With DFT-r2SCAN, we obtain for alpha-KHF₂(1 1 2) surface (F termination above K₂H₂F₂, from the bulk band edges) a valence band maximum below the vacuum level of 8.01 eV.
Calculations on the (10-1) surface of Bi3AsSe3 (P21/m) (ending in half a plane of Bi over Se, half a plane of As, half a plane of Bi and Bi, from the bulk band edges) with DFT-HSE06 yield a valence band maximum below the vacuum level of 4.39 eV.
Calculations on the (001) surface of CaSnO3 (Pnma) (ending in 2 O over O, from the bulk band edges) with DFT-r2SCAN yield a valence band maximum below the vacuum level of 6.76 eV. When CaSnO3 (Pnma) is measured, the ionisation energy is 8.207 eV (film, 17 nm, in situ UPS).
With r2SCAN+rVV10, we obtain for the (001) surface of Mg4Te3Se (P-4m2) (ending in half a plane of Mg over Se, from the bulk band edges) a valence band maximum below the vacuum level of 7.37 eV.
With DFT-r2SCAN, we obtain for Sr₂YNbO₆(0 1 0) surface (P2₁/c, No. 14) (O termination above O and SrO, from the bulk band edges) a valence band maximum below the vacuum level of 6.38 eV.
With r2SCAN+rVV10, we obtain for LaAgTeS(101̄7) surface (R3̄m, No. 166) (Ag termination above La, from the bulk band edges) a valence band maximum below the vacuum level of 4.71 eV.
With DFT-HSE06, we obtain for ordered Mg₀.₂Cd₀.₈S(112̄0) surface (R3m, No. 160) (MgCd₄S₅ termination above MgCd₄S₅, from the bulk band edges) a valence band maximum below the vacuum level of 6.56 eV.
Calculations on SrIn₂Se₄(0 0 1) surface (Fddd, No. 70) (a half layer of Se termination above 2 Sr, 2 Se, In, In, 4 Se, In, In, 2 Se, 2 Sr, 2 Se and In, from the bulk band edges) with DFT-HSE06 yield a valence band maximum below the vacuum level of 5.69 eV.
With DFT-HSE06, we obtain for Ag₃PSe₄(0 1 0) surface (Pmn2₁, No. 31) (2 Se termination above 2 Ag, from the bulk band edges) a valence band maximum below the vacuum level of 5.76 eV.
With DFT-HSE06, we obtain for the (110) surface of CuFeCr4S8 (F-43m) (ending in half a plane of Cr2S4 over CuFeCr2S4, from the bulk band edges) a valence band maximum below the vacuum level of 6.11 eV.
With DFT-r2SCAN, we obtain for tetragonal YOF(1 0 1) surface (P4/nmm, No. 129) (F termination above O, from the bulk band edges) a valence band maximum below the vacuum level of 4.88 eV.
Calculations on ternary skutterudite Rh₂Ge₃Se₃(011̄2) surface (2 Ge termination above 2 Se, from the bulk band edges) with DFT-HSE06 yield a valence band maximum below the vacuum level of 4.78 eV.